Calculated properties

K2NaAg3C6N6 (space group P-31m) | optB86b-vdW | calculated largest energy gap near the Fermi level 2.842 eV | calculated E_LUMO − E_HOMO 2.842 eV
TiSe₂O₆ (space group R3, no. 146), vanadium replacing Ti, 1 of 4 replaced | HSE06+D3(BJ) (remark: doubtful) | calculated largest energy gap near the Fermi level 2.750 eV
β-aluminum titanate (space group Cmcm, no. 63), point defect Ir_Al, 1 of 12 replaced | B3PW91 | calculated largest energy gap near the Fermi level 3.228 eV | calculated E_LUMO − E_HOMO 3.228 eV
magnesium zinc oxide (Mg₂Zn₅O₇) (space group Imm2, no. 44), point defect Cu_Zn (site 1 of 3), 1 of 10 replaced | r2SCAN | calculated largest energy gap near the Fermi level 0.566 eV | calculated E_LUMO − E_HOMO 0.566 eV
ordered GaP₀.₅As₀.₅ (space group Pm, no. 6), point defect Sn_P (site 1 of 4), 1 of 8 replaced | r2SCAN | calculated largest energy gap near the Fermi level 0.357 eV | calculated E_LUMO − E_HOMO 0.000 eV; vs lab value: undoped GaP0.5As0.5 (alloy, F-43m): band gap 2.0 eV (300 K)
PtZrSSe₃ (space group Pm, no. 6) | r2SCAN0 | calculated largest energy gap near the Fermi level 1.526 eV | calculated E_LUMO − E_HOMO 1.526 eV
tantalum pentoxide (space group Pmmn, no. 59), point defect Si_O (site 1 of 3), x_Si = 10% | HSE12s | calculated largest energy gap near the Fermi level 0.649 eV | calculated E_LUMO − E_HOMO 0.000 eV; vs lab value: Ta2O5 (phase not stated): band gap 4.0 eV (n-type)
AlB₂P₃ (space group P3m1, no. 156) | r2SCAN0 | calculated largest energy gap near the Fermi level 1.675 eV | calculated E_LUMO − E_HOMO 1.675 eV
ordered MoS₁.₇₅Te₀.₂₅ (space group Cm, no. 8) | HSE06+D3(BJ) | calculated largest energy gap near the Fermi level 1.018 eV | calculated E_LUMO − E_HOMO 1.018 eV
HfPtS2Se2 (space group P3m1), Te substituting for Se (next to 3 Pt), 1 in 8 | r2SCAN+D3(BJ) | calculated largest energy gap near the Fermi level 0.554 eV | calculated E_LUMO − E_HOMO 0.554 eV
magnesium lanthanum titanium oxide (MgLa₂TiO₆) (space group C2/m, no. 12), neutral point defect Mg_La, 30-atom supercell | DSH (remark: doubtful) | calculated largest energy gap near the Fermi level 3.915 eV
ZnHg₃STe₃ (space group R3m, no. 160), point defect In_Zn, 1 of 4 replaced | HSE06 | calculated largest energy gap near the Fermi level 0.347 eV | calculated E_LUMO − E_HOMO 0.000 eV
Re2STe3 (space group P-1) | HSE06+D3(BJ) | calculated largest energy gap near the Fermi level 0.481 eV | calculated E_LUMO − E_HOMO 0.481 eV
barium indium tin hydride (BaInSnH) (space group P3m1, no. 156) | r2SCAN | calculated largest energy gap near the Fermi level 0.619 eV | calculated E_LUMO − E_HOMO 0.619 eV
WBa₂O₃F₄ (space group Cc, no. 9), point defect H_F (site 3 of 4), 1 of 16 replaced | HSE06 | calculated largest energy gap near the Fermi level 2.889 eV | calculated E_LUMO − E_HOMO 2.889 eV
ordered In₀.₅Ga₀.₅P (space group R3m, no. 160), point defect S_P (site 6 of 8), x_S = 4.17% | PBEsol | calculated largest energy gap near the Fermi level 0.468 eV | calculated E_LUMO − E_HOMO 0.000 eV; vs lab value: In0.5Ga0.5P (phase not stated): band gap 1.83 eV (p-type)
Pb3O4 (space group P42/mbc), As substituting for Pb (6-fold site), 1 in 12 | LDA | calculated largest energy gap near the Fermi level 0.483 eV | calculated E_LUMO − E_HOMO 0.000 eV; vs lab value: undoped Pb3O4 (P42/mbc): band gap 2.1 eV (powder, optical)
Sn3PO4F3 (space group P1), N substituting for O (1-fold site), 1 in 12 | SCAN+rVV10 | calculated largest energy gap near the Fermi level 2.634 eV | calculated E_LUMO − E_HOMO 1.055 eV; vs lab value: undoped Sn3PO4F3 (R3): band gap 4.31 eV (powder, 295 K, diffuse reflectance)
ordered Ge₀.₁₂₅Si₀.₈₇₅ (space group Pmma, no. 51), neutral point defect Si_Ge, 32-atom supercell | HSE06 | calculated largest energy gap near the Fermi level 1.135 eV | calculated E_LUMO − E_HOMO 1.135 eV
spinel magnesium orthogermanate, point defect Lu_Mg, 1 of 8 replaced | r2SCAN+D3(BJ) | calculated largest energy gap near the Fermi level 3.374 eV | calculated E_LUMO − E_HOMO 0.000 eV; vs lab value: Mg2GeO4 (spinel, Fd-3m): optical gap 5.1 eV (film, spectroscopic ellipsometry)
geikielite (magnesium titanate), point defect Mo_Ti, 1 of 8 replaced | HSE06 | calculated largest energy gap near the Fermi level 2.766 eV | calculated E_LUMO − E_HOMO 1.819 eV | total spin magnetic moment of the cell 2 Bohr magnetons | largest atomic spin magnetic moment 1.607 Bohr magnetons; vs lab value: undoped MgTiO3 (R-3): band gap 3.7 eV (298 K)
Ca4SmB3O10 (space group Cm), Sr substituting for Ca (site 1 of 2), 1 in 8 | HSE06 (remark: doubtful) | calculated largest energy gap near the Fermi level 4.540 eV
NaK₃P₂O₆F₂ (space group P3̄m1, no. 164), neutral point defect Na_K (20-fold site), 28-atom supercell | r2SCANh | calculated largest energy gap near the Fermi level 6.176 eV | calculated E_LUMO − E_HOMO 6.176 eV
Zn₂SiGeP₄ (space group I4̄, no. 82), neutral point defect Zn_Ge, 40-atom supercell | HSE06 | calculated largest energy gap near the Fermi level 1.796 eV | calculated E_LUMO − E_HOMO 0.000 eV
wolframite-type ScNbO4 (space group P2/c), Gd substituting for Nb, 1 in 4 | HSE06 | calculated largest energy gap near the Fermi level 3.887 eV | calculated E_LUMO − E_HOMO 0.082 eV | total spin magnetic moment of the cell 5 Bohr magnetons | largest atomic spin magnetic moment 6.816 Bohr magnetons; vs lab value: undoped ScNbO4 (monoclinic wolframite-type, P2/c): band gap 4.8 eV (powder, UV-vis diffuse reflectance)
barium aluminum nitride (Ba₃AlN₃) (space group P6₃/m, no. 176) | DD-r2SCANH | calculated largest energy gap near the Fermi level 1.407 eV | calculated E_LUMO − E_HOMO 1.407 eV
Ga₇InPSb₇ (space group Cm, no. 8) | TASK | calculated largest energy gap near the Fermi level 0.748 eV | calculated E_LUMO − E_HOMO 0.748 eV
CuSr₂O₂Cl (space group R3̄m, no. 166) | HSE06 | calculated largest energy gap near the Fermi level 4.125 eV | calculated E_LUMO − E_HOMO 4.125 eV
mercury selenide (space group Pnma, no. 62) | r2SCAN+D3(BJ) | calculated largest energy gap near the Fermi level 0.417 eV | calculated E_LUMO − E_HOMO 0.417 eV; vs lab value: HgSe (F-43m): band gap 0.0 eV (zero-gap material)
francium vanadium nitride (FrVN₂) (space group Fd3̄m, no. 227), point defect Nb_V, 1 of 8 replaced | r2SCAN | calculated largest energy gap near the Fermi level 0.828 eV | calculated E_LUMO − E_HOMO 0.828 eV
beta-NaFeO2-type magnesium silicon nitride, point defect Na_Mg, 1 of 8 replaced | HSE03 | calculated largest energy gap near the Fermi level 3.875 eV | calculated E_LUMO − E_HOMO 0.828 eV | total spin magnetic moment of the cell 1 Bohr magnetons | largest atomic spin magnetic moment 0.450 Bohr magnetons; vs lab value: undoped MgSiN2 (wurtzite-type superstructure, orthorhombic, Pna21): band gap 5.6 eV (powder, X-ray absorption and emission spectroscopy)
cesium chromium triiodide (space group Pbcn, no. 60), point defect Se_I (site 1 of 2), 1 of 24 replaced | r2SCAN | calculated largest energy gap near the Fermi level 0.597 eV | calculated E_LUMO − E_HOMO 0.000 eV